DFT results

Q: What does G0W0+BSE give for GaAl$_{2}$N$_{3}$ (No. 36)?
A: The refractive index at 589 nm including excitonic effects is 2.175.
Experimentally, GaAl2N3 (alloy, P63mc) has a refractive index of 2.176 (film, in the basal plane, prism coupling at 632.8 nm).

Task: estimate the G0W0+BSE result for strontium telluride (SrTe) (No. 194) (+2.4% uniaxial strain along [11-20], other dimensions held).
Answer: refractive index at 589 nm including excitonic effects 2.540
Experimentally, unstrained SrTe (Fm-3m) has a refractive index of 2.46 (at 535 nm).

Q: What does G0W0+BSE give for SrBi2ZrO6 (R3) (at 4 GPa)?
A: The refractive index at 589 nm including excitonic effects is 2.532.

Task: estimate the HSE06+BSE result for anticotunnite lithium sulfide (-0.5% biaxial strain in the (100) plane).
Answer: refractive index at 589 nm including excitonic effects 2.391

Q: What does HSE06+BSE give for Mg$_{6}$PbO$_{8}$ (No. 225)?
A: The refractive index at 589 nm including excitonic effects is 1.919.

Task: estimate the HSE06+BSE result for barium indate (Ba$_{2}$In$_{2}$O$_{5}$) (No. 12).
Answer: refractive index at 589 nm including excitonic effects 2.198

Q: What does HSE06+BSE give for ZnHfO3 (R3c) (on the lattice of ZnGeO3)?
A: The refractive index at 589 nm including excitonic effects is 2.091.

Q: What does HSE06+BSE give for SrAcGaO4 (I4mm)?
A: The refractive index at 589 nm including excitonic effects is 2.153.

Task: estimate the HSE06+BSE result for Al$_{2}$GeO$_{5}$ (No. 63).
Answer: refractive index at 589 nm including excitonic effects 1.857

Task: estimate the HSE06+BSE result for CdSiN$_{2}$ (No. 122) (at 15 GPa).
Answer: refractive index at 589 nm including excitonic effects 2.345

Task: estimate the HSE06+BSE result for Mg$_{2}$SeI$_{2}$ (No. 164).
Answer: refractive index at 589 nm including excitonic effects 2.439

Task: estimate the HSE06+BSE result for MgGeN2 (I-42d) (at 3 GPa).
Answer: refractive index at 589 nm including excitonic effects 2.297